SevenNet-0 (machine-learned potential) predicts that LaYIn2O6 (P4/mmm) has a ΔHf of -2.1 eV/atom. MACE-MPA-0 (machine-learned potential) gives magnesium silicon arsenide (MgSiAs2) (R-3m) (+3% biaxial strain in the (0001) plane) a cell volume per atom of 19 Å^3/atom. DFT-PBEsol predicts that MgTi2P2O10 (P21/c) (+0.75% shear strain between [010] and [100]) has an average nearest-neighbour interatomic distance of 1.627 Å, a minimum first-shell coordination distance d_min of P of 1.534 Å and a longest P–neighbour distance in the first coordination sphere of 1.548 Å. DFT (r2SCAN) predicts that Nb4RuAlC2 (P-3m1) has an a-axis lattice constant of 3.087 Å, a c-axis lattice parameter of 27.48 Å, a theoretical density of 7.671 g cm⁻³, an average nearest-neighbour interatomic distance of 2.337 Å, a minimum first-shell coordination distance d_min of C of 2.179 Å and a longest C–neighbour distance in the first coordination sphere of 2.184 Å. DFT (r2SCAN) predicts that lanthanum monotelluride (LaTe) (P63mc) has a mean density of states in a window of roughly ±0.2 eV centred on EF of 1.921 states/eV per atom, an average electron speed at the Fermi level of 1.634 10⁵ m/s and an E − E_rocksalt of 623.6 meV/atom. PET-OMat-S (machine-learned potential) gives Nb2AsP (Imm2) (-0.75% biaxial strain in the (001) plane) a cell volume per atom of 17 Å^3/atom. GFN1-xTB (tight binding) predicts that SiGe (Pmm2) (+1.5% biaxial strain in the (001) plane) (remark: doubtful: the gap is so narrow that the bands may be inverted) has a CBM effective mass of 0.25 m₀. MACE-MPA-0 (machine-learned potential) predicts that Ba2PdO3 (Immm) (+3% biaxial strain in the (001) plane) has an energy relative to the unstrained structure of 12.26 meV/atom and a ⟨σ∥⟩ (tension positive) of 3.400 GPa. PET-OMat-S (machine-learned potential) predicts that MnZnS2 (P-3m1) (remark: not the ground state) has a modulus of rigidity (Hill average) of 15.20 GPa, an E_VRH of 42.81 GPa, a single-crystal elastic constant C11 of 119.2 GPa, a single-crystal elastic constant C12 of 65.55 GPa, a single-crystal elastic constant C13 of 46.14 GPa and a single-crystal elastic constant C33 of 144.1 GPa. DFT (LDA) predicts that cobalt aluminum oxide spinel has a magnetic moment of 0.0 μB/atom. When Ta (Im-3m) at ambient pressure is measured, the volume is 18.01 Å³/atom (diffraction). CHGNet 0.3.0 (machine-learned potential) predicts that body-centered cubic tantalum metal (at 10 GPa) has a cell volume per atom of 18 Å^3/atom. DFT-PBEsol gives Sn6S5Se (P-3m1) a cell volume per atom of 24 Å^3/atom. PET-OMat-S (machine-learned potential) predicts that Lu (P63/mmc) has a wavenumber of the lowest-lying optical phonon at the Brillouin zone centre (negative if imaginary) of 65.58 1/cm. optB88-vdW predicts that Ga2SeS (P3m1) has a calculated band gap of 1.0 eV. DFT (r2SCAN) gives Al3P2As (Imm2) a calculated band gap of 1.8 eV. optB88-vdW predicts that NbPt3S6Se2 (P2/m) (-2% biaxial strain in the (100) plane) has a cell volume per atom of 20 Å^3/atom. DFT-PBE predicts that L12 Ni3Ge (at 8 GPa) has an average electron speed at the Fermi level of 1.607 10⁵ m/s. DFT (LDA) gives MnP-type nickel germanide (-1% biaxial strain in the (001) plane) a mean density of states in a window of roughly ±0.2 eV centred on EF of 0.321 states/eV per atom. DFT-PBE predicts that lutetium trifluoride (LuF3) (P-3c1) (+2.4% uniaxial strain along [0001]) has a calculated lowest direct bandgap of 8.176 eV. MACE-MPA-0 (machine-learned potential) gives Y4GaN5 (R-3m) a modulus of rigidity (Hill average) of 65.87 GPa, an E_VRH of 173.1 GPa, a single-crystal elastic constant C11 of 268.0 GPa, a single-crystal elastic constant C12 of 114.2 GPa, a single-crystal elastic constant C13 of 81.56 GPa and a single-crystal elastic constant C33 of 302.1 GPa. HSE06@PBE gives HZO (HfZrO4) (P-4m2) (+1.6% biaxial strain in the (001) plane) a calculated lowest direct bandgap of 6.076 eV. SevenNet-0 (machine-learned potential) gives CuZn3Sn2 (Pmm2) (+1.5% biaxial strain in the (100) plane) an energy relative to the unstrained structure of 1.121 meV/atom and a ⟨σ∥⟩ (tension positive) of 0.617 GPa. In experiments on Te (P3121), the band gap is 0.32 eV (298 K). r²SCAN+D4 gives tellurium-I a calculated band gap of 0.4 eV. DFT (r2SCAN) predicts that PbSiGe2 (F-43m) has a calculated band gap of 0.0 eV. DFT-PBEsol gives TlAgSe (P4/mmm) (at 15 GPa) a mean density of states in a window of roughly ±0.2 eV centred on EF of 0.388 states/eV per atom. PBE0 gives cubic ScPb2TaO6 (Fm-3m) a calculated band gap of 4.8 eV. DFT-PBE predicts that a sheet of TiPtS3Se (on the lattice of SnPtS3Se) (remark: doubtful) has a VBM depth below vacuum of 6.2 eV. DFT (LDA) gives WPt (Pmma) a mean density of states in a window of roughly ±0.2 eV centred on EF of 0.649 states/eV per atom and an average electron speed at the Fermi level of 4.008 10⁵ m/s. PET-MAD-S 1.6 (machine-learned potential) predicts that TiVGe2 (R-3m) has a K0 of 109 GPa. DFT (r2SCAN) gives HfZrTi2O8 (Cm) an a-axis lattice constant of 12.70 Å, a b-axis lattice constant of 3.870 Å, a c-axis lattice parameter of 6.778 Å, a theoretical density of 5.144 g cm⁻³, an average nearest-neighbour interatomic distance of 1.908 Å and a lattice angle β of the conventional cell of 107.0 deg. MACE-MPA-0 (machine-learned potential) predicts that Ni2AuAlSb2 (R3m) (-3.6% biaxial strain in the (0001) plane, other dimensions held) has an energy relative to the unstrained structure of 36.18 meV/atom and a ⟨σ∥⟩ (tension positive) of -9.828 GPa. PET-OMat-S (machine-learned potential) gives Fe6PtGa (P4/mmm) a ΔHf of -0.1 eV/atom.